Rb2TcF6 (P-3m1): calculated and measured properties

Volume
- calculated, PET-MAD-S 1.6 (machine-learned potential): 16.11 Å³/atom
- calculated, r²SCAN: 16.38 Å³/atom
- calculated, GGA-PBEsol: 16.13 Å³/atom
- experiment: 16.21 Å³/atom (200 K, diffraction)

Lattice constant a
- calculated, GGA-PBEsol: 5.94 Å
- calculated, r²SCAN: 5.95 Å
- experiment: 5.986 Å (K2GeF6 type)
- experiment: 5.949 Å (single crystal, 200 K, single-crystal X-ray diffraction)

Lattice constant c
- calculated, GGA-PBEsol: 4.793 Å
- calculated, r²SCAN: 4.736 Å
- experiment: 4.798 Å (K2GeF6 type)
- experiment: 4.759 Å (200 K, diffraction)